MoRh [R-3m], (0001) plane strained biaxially by +1%
functional: DFT (PBE)
average DOS within approximately ±0.2 eV of the Fermi level: 0.956 states/eV per atom
Fermi-surface average of v_F: 5.717 10⁵ m/s
total energy per atom referenced to zero strain: 4.807 meV/atom
average in-plane stress (tensile positive): 5.350 GPa

Ti3Ta2 [P3m1]
functional: DFT (PBEsol)
formation energy from the elements: 0.1 eV per atom

Li2O [Fm-3m]
functional: DFT (PBE)
volume per atom: 8 Å³ per atom
expt.: volume 8.22 Å³/atom (diffraction)

Cu2InAlO4 [P-3m1]
functional: rSCAN
remark: doubtful
hole effective mass m_h* harmonically averaged over directions: 3.452 m₀

LiInCo2O4 [C2/m], at the lattice parameters of LiAgCo2O4
functional: DFT (PBEsol)
mean NN distance: 2.033 Å
mean distance between the indium site and the 6 closest atoms: 2.154 Å

SrTiO3 [R3m]
functional: DFT (LDA)
mean electronic dielectric constant ε_∞: 6.224
orientationally averaged refractive index in the long-wavelength limit: 2.495
n_e − n_o: -0.019
expt.: SrTiO3 (Pm-3m): electronic permittivity 6.1 (from refractive index squared); SrTiO3 (cubic, Pm-3m): refractive index 2.409 (at 589 nm, synthetic); SrTiO3 (phase not stated): size of the birefringence 0.0024 (single crystal, fully 18O-substituted, approximate low-temperature maximum, under 1.40 kV/cm along [110], rotating analyzer)

Si7C6Ge [R3m], pressure: 8 GPa
functional: DFT (PBEsol)
average DOS within approximately ±0.4 eV of the Fermi level: 0.122 states/eV per atom

Fe3Ir6GeSi2 [P-3m1], at the lattice parameters of Fe3Co6GeSi2
functional: DFT (PBEsol)
mean NN distance: 2.363 Å
average first-shell bond length around the Ir site: 2.544 Å

CoAg3Cu2 [P4mm], pressure: 1.5 GPa
functional: PET-OMat-S (machine-learned potential)
volume per atom: 14 Å³ per atom

Nb2CN [I4/mmm]
functional: DFT (PBE)
formation energy from the elements: -0.8 eV per atom

lonsdaleite-type Sn, (11-20) plane strained biaxially by -2%
functional: GFN1-xTB (tight binding)
lowest zone-center optical phonon frequency (negative if imaginary): 13.00 cm^-1

SrCa3Zn2N4 [Amm2], (001) in-plane biaxial strain of +1.5%, no out-of-plane cell relaxation
functional: HSE06@PBE
calculated minimum direct band gap: 1.826 eV

Cu3Zn2O5 [R-3m]
functional: MACE-MPA-0 (machine-learned potential)
lowest zone-center optical phonon frequency (negative if imaginary): -160.0 cm^-1

Ba2ZrPbO6 [Fm-3m], -1.5% biaxial strain in the (111) plane
functional: PBE0@PBE
calculated band gap: 4.8 eV

Nb3Mo3C4 [P4mm], pressure: 5 GPa
functional: DFT (r2SCAN)
average DOS within approximately ±0.2 eV of the Fermi level: 0.456 states/eV per atom

LuCo4As2 [Pmn2_1]
functional: DFT (PBE)
volume per atom: 14 Å³ per atom

hcp Au, (11-20) plane strained biaxially by -1.6%
functional: PBEsol+SOC
average DOS within approximately ±0.2 eV of the Fermi level: 0.340 states/eV per atom
Fermi-surface average of v_F: 11.04 10⁵ m/s

Cu2ZnPbS4 [I-4]
functional: DFT (LDA)
volume per atom: 20 Å³ per atom

NaCl-type ErAs
functional: DFT (PBEsol)
volume per atom: 23 Å³ per atom
expt.: volume 23.54 Å³/atom (diffraction)

BiIn2SbTe6, 2D form, uniaxial Δa/a_0 = -1%, with a the shortest lattice vector
functional: DFT (PBE)
total energy per atom referenced to zero strain: 0.506 meV/atom
σ_2D (uniaxial, tensile positive): -0.505 N/m

Ru [Fm-3m]
functional: DFT (r2SCAN)
bulk elastic modulus: 333 GPa
expt.: Ru (P63/mmc): bulk modulus 321 GPa

TaAl [P4/mmm], +2% uniaxial strain along [001], other dimensions held
functional: rSCAN
remark: doubtful
average DOS within approximately ±0.2 eV of the Fermi level: 0.358 states/eV per atom

HfMo3N4 [P-3m1], -4.5% biaxial strain in the (0001) plane
functional: DFT (PBE)
average DOS within approximately ±0.2 eV of the Fermi level: 0.347 states/eV per atom
total energy per atom referenced to zero strain: 89.01 meV/atom
average in-plane stress (tensile positive): -32.34 GPa

ZrN [P6_3/mmc], (0001) plane strained biaxially by -3%
functional: DFT (r2SCAN)
remark: without LO-TO splitting
highest phonon wavenumber at q = 0 (without LO–TO splitting): 624 cm^-1

Hf2TiMoSi2 [P21/m], -2.4% biaxial strain in the (010) plane
functional: MACE-MPA-0 (machine-learned potential)
volume per atom: 16 Å³ per atom

zinc-blende InP [F-43m], -1.5% biaxial strain in the (001) plane
functional: PBEsol0
calculated minimum direct band gap: 1.963 eV
expt.: unstrained InP (zincblende, F-43m): band gap 1.34 eV (300 K)

Hf2CS2 [I4/mmm]
functional: DFT (PBE)
remark: doubtful: it includes the strain energy of another functional's geometry
formation energy from the elements: -0.9 eV per atom

GaSc6InN8 [C2/m]
functional: WC
average electron effective mass: 0.28 m₀

Sr2FeO2I2, 2D form
functional: DFT (PBEsol)
calculated band gap: 0.0 eV

Ga2AlB3N6 [P-6]
functional: PBE+D3(BJ)
average electron effective mass: 0.47 m₀

SbVC2 [P6_3mc]
functional: DFT (PBE)
formation energy from the elements: 0.8 eV per atom

GeBiGaS4 [I-4m2], at the lattice parameters of GeBiSbS4
functional: DFT (LDA)
mean NN distance: 2.572 Å
mean distance between the gallium site and the 6 closest atoms: 2.604 Å